- Pd₁₀Pt₁₂Cu₅ (space group F4̄3m), wavelength: 633, thickness: 10: PBEsol, from the optical spectrum plasma energy of the free electrons 4.76 eV
- IrZn (space group P6̄m2): DFT-r2SCAN phonon-limited resistivity at 300 K along the best direction in r2SCAN 4.52 μΩ cm, ratio of the highest to the lowest resistivity by direction in r2SCAN 3.53, phonon-limited resistivity at 77 K by Ziman's formula in r2SCAN 1.62 μΩ cm, rise of the phonon-limited resistivity with temperature at 300 K in r2SCAN 0.35 % per K, Drude lifetime of the electrons at 300 K 10.9 fs, plasma energy in r2SCAN 7.20 eV
- lutetium arsenate (space group Cmcm): DFT-r2SCAN electronic permittivity 3.17, lowest optical vibration at Γ 64 cm⁻¹, highest vibration at Γ, with the longitudinal shift 940 cm⁻¹
- LiAg₃Te₄ (space group Pnma): DFT-HSE06 calculated band gap 0.96 eV
- CaMg₂As₂ (space group P3̄m1): HSE06+D3 volume 22.1 Å³ per atom [measured: volume = 23.26 Å³/atom (diffraction)]
- sodium sulphate (space group I4̄): DFT-HSE06 calculated band gap 6.73 eV
- PdAs₃ (space group Im3̄): r2SCAN+rVV10 field gradient Vzz at As 8.08 10²¹ V/m², asymmetry η of the gradient at As 0.89, quadrupole resonance frequency of ⁷⁵As 34.2 MHz, quadrupole coupling of ⁷⁵As 60.7 MHz
- trigonal magnesium arsenide: r2SCAN+rVV10 hole mass in the heaviest direction 1.38 mₑ, holes' distance to the next band at their edge 0.51 eV, electrons' least distance to the next band, among the states near their edge 3.23 eV, holes' least distance to the next band, among the states near their edge 0.42 eV, mean mass of the heavier carrier 0.33 mₑ
- Sc2MgGa2 (space group P4/mbm): DFT-r2SCAN share of sunlight that a flat surface absorbs 42 %, plasmonic quality −ε1/ε2 at 250 nm 0.05, reflectance at 250 nm 45 %, transmittance of daylight through a film 10 nm thick 34 %
- Bi₂PoTe₂ (space group R3̄m): r2SCAN with spin-orbit coupling band gap by r2SCAN with spin-orbit coupling 0.00 eV, topological band gap by r2SCAN 0.00 eV
- RbB₂F₇ (space group C2): DFT-r2SCAN net moment 0.00 μB per atom
- Ta₂FeH₂ (space group I4/mmm): DFT-r2SCAN root-mean-square Fermi velocity 3.69 10⁵ m/s
- copper strontium tin selenide (space group Ama2): DFT-HSE06 calculated band gap 1.47 eV
- fluorite-type cobalt disilicide: anisotropic Eliashberg theory in PBEsol superconducting temperature by anisotropic Eliashberg theory 0.4 K [measured: superconducting temperature = 1.4 K (CaF2 type, solid rods, approximate value)]
- Na₂TlTaSe₄ (space group I4̄2m): the Wannier-Mott model (on r2SCAN's masses and permittivity) binding energy of the exciton by the Wannier-Mott model 0.150 eV, radius of the exciton by the Wannier-Mott model 7.8 Å
- Hf₄CN₂S₂ (space group P3̄m1): DFT-PBEsol energy of formation -1.56 eV per atom
- Al₂Si₅P₃ (space group I4̄m2): DFT-r2SCAN density 2.39 g/cm³, energy above competing phases 85 meV/atom, cohesive energy 4.32 eV/atom, states at Fermi level 0.21 per eV per atom
- cesium hexachloroniobate(V) (space group R3̄): DFT-HSE06 calculated least direct gap 3.43 eV
- SrLaNi₄P₄ (space group P4/mmm): DFT-r2SCAN volume 16.4 Å³ per atom
- FeB-type hafnium monoboride (space group Pnma): r2SCAN+rVV10 volume 12.8 Å³ per atom
- Cs₂Ti₆O₁₃ (space group C2/m): DFT-HSE06 net moment 0.00 μB per atom
- Li₂MgPdO₃ (space group Pmmn): Boltzmann equation in r2SCAN share of the lattice thermal conductivity that is tunnelling between modes at 300 K by the Boltzmann equation in r2SCAN 5 %, mean lattice thermal conductivity at 300 K by the Boltzmann equation in r2SCAN 12.53 W/(m K), mean width of the phonons, as a share of their frequency, in r2SCAN at 300 K 1.9 %
- BaMgBiCl (space group P4/nmm), temperature: 300, bands: hse06, carriers: electrons, doping: 19: strained cells' levels (r2SCAN, without spin-orbit coupling) electrons' deformation potential 2.4 eV
- tetragonal thallium monoselenide: DFT-HSE06 calculated band gap 0.48 eV [measured: band gap = 0.74 eV]